Computed values

Task: estimate the r2SCAN result for Cs<sub>2</sub>TlCl<sub>3</sub> [#71].
Answer: CBM effective mass 0.72 m_0

Task: estimate the AK13 result for Mg<sub>2</sub>HgZnTe<sub>4</sub> [#6].
Answer: hole eff. mass (directional harmonic avg.) 0.338 m_0

Task: estimate the PBEsol+DMFT result for FeCoPtPd [Pmmm].
Answer: largest screened d-shell local moment in the paramagnetic phase 2.749 μB and maximum equal-time d-shell moment 2.922 μB

Q: What does HISS give for MgCdTe2 [P4/mmm]?
A: The V/N is 27 Å^3/atom.

Task: estimate the r2SCAN result for Hf4Mn [Ibam] (+0.5% biaxial strain in the (001) plane).
Answer: near-Fermi-level density of states (DOS, window half-width ≈ 0.2 eV) 1.010 states/eV per atom, spin polarisation of the electronic states near the Fermi level -2.84 % and largest on-site spin moment 1.861 μB

Q: What does HSE06 give for Ta2SnO6 [C2/c] (-1.5% biaxial strain in the (010) plane)?
A: The longest center-to-vertex distance in the O coordination polyhedron is 2.131 Å and the out-of-plane strain normal to (010) is 1.255 %.

Q: What does HSE06 give for BaSi7P10 [P1]?
A: The computed energy gap is 1.4 eV.

Q: What does BLYP give for Ti<sub>5</sub>Nb [#38] (remark: doubtful: it includes the strain energy of another functional's geometry)?
A: The formation energy is 0.0 eV per atom.

Task: estimate the rev-vdW-DF2 result for CO<sub>2</sub> [#60] (at a pressure of 1.5 GPa) (remark: doubtful).
Answer: hole eff. mass (directional harmonic avg.) 2.581 m_0

Task: estimate the evGW0@PBEsol result for Li8TeSe3O16 [P2].
Answer: computed direct gap E<sub>g</sub>,dir 5.389 eV and optical transition energy (median) 12.92 eV

Task: estimate the HSE06 result for a free-standing 2D crystal of SnS<sub>2</sub>.
Answer: computed energy gap 2.5 eV

Task: estimate the PET-OMAD-S (machine-learned potential) result for Ta<sub>3</sub>NbO<sub>6</sub> [#2] (uniaxial [100] strain of -2.4%).
Answer: V/N 13 Å^3/atom

Task: estimate the rVV10 result for C8H4N2S2 [P21/c].
Answer: V/N 11 Å^3/atom
In the lab, it shows a volume of 11.69 Å³/atom (153 K, diffraction).

Task: estimate the PET-OMat-S (machine-learned potential) result for MnFeCo<sub>3</sub>Ni<sub>2</sub>Pd [#2].
Answer: V/N 12 Å^3/atom

Task: estimate the r2SCAN+SOC result for Ti2SiN [R-3m].
Answer: V/N 13 Å^3/atom

Task: estimate the PBEsol result for YRu<sub>2</sub>AsP [#107].
Answer: incompressibility 165 GPa

Task: estimate the PET-OMAD-S (machine-learned potential) result for Ta<sub>2</sub>WN<sub>3</sub> [#143] (ε<sub>biax</sub> = -3% in the (0001) plane).
Answer: energy difference ΔE with respect to the unstrained lattice 42.15 meV atom⁻¹ and mean in-plane stress σ<sub>∥</sub> (positive = tensile) -21.51 GPa

Task: estimate the HSE06 result for Hg3ZnBeTe5 [Pm, #6].
Answer: shortest bond length from Hg to its first coordination sphere 2.792 Å and longest center-to-vertex distance in the Hg coordination polyhedron 2.825 Å

Task: estimate the PBEsol result for CdBe2S2Se [R3m].
Answer: V/N 18 Å^3/atom

Task: estimate the PBEsol result for La<sub>4</sub>SnSbTe<sub>2</sub> [#10].
Answer: computed energy gap 0.0 eV

Task: estimate the r2SCAN-L result for CsCN [#59].
Answer: V/N 31 Å^3/atom

Task: estimate the MVS result for Co<sub>3</sub>P<sub>2</sub>O<sub>8</sub> [#64].
Answer: near-Fermi-level density of states (DOS, window half-width ≈ 0.4 eV) 0.379 states/eV per atom, spin polarisation of the electronic states near the Fermi level -100 % and largest on-site spin moment 2.763 μB
When Co3P2O8 (P21/c) is measured, the ordered moment is 3.77 μB (single crystal, for Co, 4.2 K, single-crystal neutron diffraction).

Task: estimate the Stillinger-Weber (force field) result for Zn3SeTe2 [C222] (+0.75% biaxial strain in the (001) plane) (remark: doubtful: it relaxed to a cell whose proportions differ from the given one's by over 8%).
Answer: V/N 25 Å^3/atom

Task: estimate the r2SCAN result for MgCd<sub>2</sub>Zn<sub>3</sub>Te<sub>6</sub> [#8] (ε<sub>biax</sub> = -2.25% in the (010) plane).
Answer: V/N 31 Å^3/atom